Simulation summary

Crystal, Space group, Case, Method, Calculated smallest direct gap [eV], experiment
ordered LiAl0.5Ga0.5I4, C2, "uniaxially strained by +1.5% along [001], zero transverse strain", HSE06, 3.826, -
BaMg2As2, Fddd, -, r²SCAN0, 2.313, -
R-Nb2O5, -, uniaxial strain ε = +1% along [010], GW (G₀W₀@r²SCAN), 4.499, "unstrained Nb2O5 (orthorhombic, Pbam): band gap = 3.5 eV"
SnC2N2Se2, P-1, -, HSE06, 2.929, -
Cu2AlBS4, I-4, -, HLE17, 3.113, -
ScGa4AlAs6, P3m1, -, OFR2, 1.003, -
BaCaBiF, P4/nmm, -, r²SCAN+D3(BJ), 1.434, -
BaGeO3, R-3, biaxially strained by +1% in the (11-20) plane, MGGAC, 4.725, -
chalcopyrite BeGeP2, -, -, HSE06, 1.945, -
HT-LiCoO2, -, uniaxial strain ε = +2.4% along [1-100], SCAN0, 5.881, -
ordered NaGa0.5Al0.5O2, I-4, -, r²SCAN0, 6.517, -
MgZnO2, P63mc, at 3 GPa, r2SCAN, 2.290, "MgZnO2 (alloy, P63mc): band gap = 4.5 eV (film)"